Benchmark for Th3P4-type Nd3Te4

Lattice constant a: calculated: rVV10 9.648 Å; vdW-DF-cx 9.418 Å; PBE 9.544 Å; r2SCAN0 9.524 Å; PBEsol 9.384 Å; BEEF-vdW 9.6 Å; LDA 9.301 Å; AM05 9.393 Å; r²SCAN 9.558 Å; r2SCANh 9.545 Å; MS2 9.417 Å; revTPSS 9.461 Å; BLYP 9.788 Å; vdW-DF3-opt2 9.461 Å | measured: 9.43 Å (Th3P4 type)
Volume: calculated: rVV10 32.07 Å³/atom; HSE06 30.78 Å³/atom; LAK 32.91 Å³/atom; r²SCAN 31.25 Å³/atom; r2SCAN+rVV10 30.63 Å³/atom; PBEsol 29.51 Å³/atom; r2SCAN+D3 30.55 Å³/atom; r2SCAN0 30.86 Å³/atom; PBE 31.04 Å³/atom; PBE0 30.82 Å³/atom; vdW-DF3-opt2 30.25 Å³/atom; vdW-DF-cx 29.84 Å³/atom; optB88-vdW 31.09 Å³/atom; LDA 28.74 Å³/atom | measured: 29.95 Å³/atom (diffraction)
Density: calculated: r²SCAN 7.16 g/cm³; r2SCAN+rVV10 7.3 g/cm³ | measured: 7.41 g/cm³ (cubic, theoretical density)